Compound & Symmetry & System & Functional & Remark & Volume per atom [Å³ per atom] & expt. \\
\hline
InS & C2/m & +2% biaxial strain in the (010) plane & DFT-LDA & - & 23 & unstrained InS (Pnnm): volume 23.29 Å³/atom (diffraction) \\
Mn-Pd-Ni compound MnPdNi2 & R3m & - & MACE-MPA-0 (machine-learned potential) & not the ground state & 13 & - \\
Zr2NbCN2 & Pm & - & MACE-MPA-0 (machine-learned potential) & - & 13 & - \\
NiSbS & P213 & - & MACE-MPA-0 (machine-learned potential) & - & 18 & volume 17.41 Å³/atom (diffraction) \\
ThAu & Cmcm & +1.5% biaxial strain in the (001) plane & r2SCAN meta-GGA & - & 26 & - \\
Sn2Ge3Si3 & Cm & +1% uniaxial strain along [100] & GFN1-xTB (tight binding) & - & 25 & - \\
Al & - & - & DFT (PBE) & - & 17 & volume 16.41 Å³/atom (diffraction) \\
CuPt-ordered GaAlAs2 & - & +1.5% axial strain in the [0001] direction & CHGNet 0.3.0 (machine-learned potential) & - & 24 & - \\